Calculated properties

crystal; symmetry; case; theory; remark; result; measured
Sr₂TiPbO₆; Fm-3m, No. 225; -; PBEsol; -; "G_VRH 73.81 GPa; Young's modulus E in the Hill approximation 190.7 GPa; C11 284.9 GPa; C12 86.45 GPa; C44 60.45 GPa"; -
zirconium(IV) selenide; -; two-dimensional (2D) nanosheet; GFN1-xTB (tight binding); -; theoretical Eg 0.7 eV; -
Nb2CAs MAX phase; P63/mmc; -; r²SCAN; -; average volume per atom 14 A^3/atom; -
L12 Ni₃Ge; -; -; PBEsol; -; "νH 0.305; longitudinal sound speed in the polycrystalline material 6.127 km/s; S-wave velocity of the polycrystalline material 3.245 km/s; Debye temperature from elastic constants 485.8 K"; -
Sc₂GaN₃; P-3m1, No. 164; with the lattice vectors of Sc₂AlN₃; PBEsol; -; "average distance from each atom to its closest neighbor 2.160 Å; ⟨dNN⟩ (Ga site, 6-fold coordination) 2.130 Å"; -
chalcopyrite CdGeAs2; I-42d; +1.5% biaxial strain in the (001) plane, other dimensions held; MACE-MPA-0 (machine-learned potential); without LO-TO splitting; top zone-centre optical mode 219 cm^-1; unstrained CdGeAs2 (I-42d): highest zone-centre phonon 273.7 cm⁻¹ (room-temperature micro-Raman)
ordered Ba₀.₅Ca₀.₅WS₃; P4/mmm, No. 123; -; SevenNet-l3i5 (machine-learned potential); without LO-TO splitting; top zone-centre optical mode 510 cm^-1; -
MnCoPdNi; Pmmm, No. 47; -; PBEsol; -; average volume per atom 12 A^3/atom; -